Computed values

SiC in No. 8 by PET-MAD-S 1.6 (machine-learned potential) => V/N 11 A^3/atom; vs expt.: SiC (24-layer polytype, R3m): volume 10.37 Å³/atom (diffraction)
Mg2ZnCuO4 in No. 6 by MACE-MPA-0 (machine-learned potential) => V/N 13 A^3/atom
CuAgIn2S4 in Ama2 by SevenNet-0+D3(BJ) (machine-learned potential) => V/N 23 A^3/atom
defect chalcopyrite CdIn2Se4 by DFT (PBE) => V/N 30 A^3/atom
TaGaAs in C2 by MACE-MPA-0 (machine-learned potential) => V/N 16 A^3/atom
ordered Sn0.25Si0.25Ge0.5 in No. 8 by DFT (r2SCAN) => V/N 25 A^3/atom
LiAg3Cl4 in No. 12 by PET-OMat-S+D3(BJ) (machine-learned potential) => V/N 20 A^3/atom
zinc-blende NbN in No. 216 by PET-OMat-S (machine-learned potential) => V/N 14 A^3/atom; vs expt.: NbN (Fm-3m): volume 10.57 Å³/atom (diffraction)
TeS3 in No. 229 by SevenNet-l3i5 (machine-learned potential) => V/N 20 A^3/atom
BaSrGa3Al in No. 156 by DFT (PBEsol) => V/N 27 A^3/atom
Al6P2As3Sb in No. 8 by DFT (PBEsol) => V/N 23 A^3/atom
SbInSeTe2 in No. 160 by MACE-MPA-0+D3(BJ) (machine-learned potential) => V/N 29 A^3/atom
In5AlN6 in No. 10 by DFT (PBEsol) => V/N 12 A^3/atom
bromellite (BeO) by DFT (PBE) => V/N 7 A^3/atom; vs expt.: volume 6.90 Å³/atom (diffraction)
hexagonal Laves phase CaMg2 by DFT (PBEsol) => V/N 28 A^3/atom; vs expt.: volume 28.74 Å³/atom (293 K, diffraction)
Janus PtSeS in No. 156 by PBE+D3(BJ) => V/N 18 A^3/atom
ordered ZrAs1.25P0.75 in No. 6 by DFT (PBEsol) => V/N 18 A^3/atom
Hg3Zn2CdS3Se3 in P31m by DFT (PBEsol) => V/N 25 A^3/atom
CdTiO3 in No. 155 by DFT (PBEsol) => V/N 12 A^3/atom; vs expt.: CdTiO3 (Pna21): volume 11.03 Å³/atom (diffraction)
Cd2Zn2SeTe3 in No. 160 by SevenNet-l3i5 (machine-learned potential) => V/N 31 A^3/atom
Fe3Ni2 in No. 166 by EAM (force field) => V/N 12 A^3/atom
ZrSn3Se8 in No. 164 by PBE+D3(BJ) => V/N 25 A^3/atom
V6CoNi in Pm-3 by AM05 => V/N 12 A^3/atom
Sc3B2Al3N8 in No. 6 by DFT (r2SCAN) => V/N 11 A^3/atom
In2GaTe2Se in P3m1 by SevenNet-l3i5 (machine-learned potential) => V/N 28 A^3/atom
rock-salt ZrN by DFT (r2SCAN) => V/N 12 A^3/atom; vs expt.: volume 11.99 Å³/atom (diffraction)
β-HgS by MACE-MPA-0 (machine-learned potential) => V/N 27 A^3/atom; vs expt.: volume 25.05 Å³/atom (diffraction)
PdNiSi2 in Pmn21 by SevenNet-0 (machine-learned potential) (remark: doubtful: it relaxed to a cell whose proportions differ from the given one's by over 8%) => V/N 14 A^3/atom
rock-salt NaCl by DFT (LDA) => V/N 21 A^3/atom; vs expt.: volume 22.43 Å³/atom (298 K, diffraction)
Ga2AlNP2 in Imm2 by PET-OMat-S (machine-learned potential) => V/N 17 A^3/atom
orthorhombic perovskite MgGeO3 by SevenNet-0 (machine-learned potential) => V/N 10 A^3/atom; vs expt.: MgGeO3 (C2/c): volume 10.88 Å³/atom (293 K, diffraction)
ZrTa2C3 in No. 164 by DFT (PBEsol) => V/N 11 A^3/atom